YCu4Al (space group Cmmm) by DFT (r2SCAN) → ΔEf -0.33 eV atom⁻¹
K2ThC6 (space group C2/c), (10-1) surface by r2SCAN+rVV10 → surface energy per unit area 0.04 J/m²
NaAs4O6Br (space group R3m) by hybrid DFT (HSE06) → computed band gap Eg 4.31 eV
AcCuSi(112) (space group I4_1md) by RPBE → DFT (RPBE) adsorption energy for N* -0.92 eV
NaCl-type TmN by DFT (r2SCAN) → cell volume per atom 13.7 A^3/atom [measured: volume = 13.90 Å³/atom (diffraction)]
Pt3Cu2Zn (space group Cmmm) by DFT (r2SCAN) → ΔEf -0.34 eV atom⁻¹
Al2O3: α-Al2O3 with 1 C and 1 H added, and 1 Al and 2 O removed, in charge state +2, structure f322ee by our DFT code (PBEsol) → energy relative to the starting structure -1.10 eV
700 °C-grown GaSb + 35% AlSb alloy (anion share 0, Si dopant at 10^18.5 atoms/cm³) by VASP (PBEsol with hybrid band edges) → log10 of the p-type carrier density in 1/cm³ 18.50, log10 of the solid solubility limit in atoms/cm³ 19.58, solute supersaturation Δμ -0.419 eV
MOS structure with WC gate, 2.6 nm HfO2 dielectric and 0.5 nm SiO2 interlayer (1 Y in the capping plane, 2 C in the O plane) by VASP (PBE) → threshold voltage (Vt) 0.491 V, log₁₀ of the gate current density Jg -7.49 A/cm², channel sheet carrier density 3.04 10¹²/cm², Φm,eff 4.70 eV
Co2 film on ruthenium with a capping layer of Re1 by spin-polarised PBEsol → surface work function 5.43 eV, work per unit area to detach the cap 7.00 J/m²
KIO3 (space group R3c) by DD-RSH-CAM with spin-orbit coupling → computed difference between the lowest direct and fundamental band gaps (E_dir − Eg) in DD-RSH-CAM 0.00 eV
KYF4 (space group P4/mmm) by DFT (r2SCAN) → net magnetic moment μ 0.00 μB/atom